1. orthorhombic Ga3PAs2(100) slab [Imm2], 4.0 Å slab: HSE06@PBE theoretical direct gap Eg,dir 2.468 eV
2. orthorhombic InAl2P3(010) slab [Imm2], 17.8 Å slab: PBEsol theoretical direct gap Eg,dir 1.579 eV
3. trigonal MgGeN2 [P3m1]: PBE0@PBE theoretical direct gap Eg,dir 2.139 eV; vs measured: MgGeN2 (Pna21): band gap 4.28 eV (film, optical transmittance)
4. triclinic TlInAl2Br8 [P-1], nanosheet, 2L: HSE06@PBE theoretical direct gap Eg,dir 3.009 eV
5. hexagonal InGaAlAs3(10-10) slab [P63mc], 7.1 Å slab: PBEsol theoretical direct gap Eg,dir 0.885 eV
6. zinc-blende BP: PBE theoretical direct gap Eg,dir 3.475 eV; vs measured: BP (F-43m): smallest direct gap 4.25 eV (film, photo- and electroreflectance)
7. orthorhombic V2O5(010) slab [Pmmn], 11.6 Å slab: LDA theoretical direct gap Eg,dir 1.281 eV; vs measured: bulk V2O5 (Pmmn): smallest direct gap 2.3 eV (powder, diffuse reflectance)
8. NaCl-type BaSe(001) slab, 10.0 Å slab: PBE0@PBE theoretical direct gap Eg,dir 3.570 eV; vs measured: bulk BaSe (NaCl structure, Fm-3m): smallest direct gap 3.66 eV (2 K, at X)
9. trigonal HfSSe [P3m1], nanosheet, 2L: PBE+D3(BJ) theoretical direct gap Eg,dir 1.563 eV
10. β-PbF2: HSE06@PBE theoretical direct gap Eg,dir 5.832 eV; vs measured: band gap 5.0 eV (cubic)
11. vacancy-ordered double perovskite Cs2PtBr6(110) slab [Fm-3m], 11.3 Å slab: HSE06@PBE theoretical direct gap Eg,dir 2.417 eV; vs measured: bulk Cs2PtBr6 (Fm-3m): optical gap 1.88 eV (powder)
12. Pb5SSe2Te2 [R3m], (010) surface, 4.4 Å film: LDA theoretical direct gap Eg,dir 1.366 eV
13. tetragonal Sc2BiO4Br(101) slab [P4/mmm], 7.2 Å slab: HSEsol theoretical direct gap Eg,dir 4.233 eV
14. rhombohedral Cd2Zn3S5(11-20) slab [R3m], 3.9 Å slab: AM05 theoretical direct gap Eg,dir 2.910 eV
15. rhombohedral Y2O3(0001) slab [R-3c], 12.7 Å slab: HSE06@PBE theoretical direct gap Eg,dir 3.824 eV; vs measured: bulk Y2O3 (cubic, Ia-3): band gap 5.6 eV
16. orthorhombic Al2O3(010) slab [Pbcn], 4.8 Å slab: PBE+D3(BJ) theoretical direct gap Eg,dir 2.445 eV; vs measured: bulk Al2O3 (α (corundum), R-3c): band gap 9.0 eV (approximate value)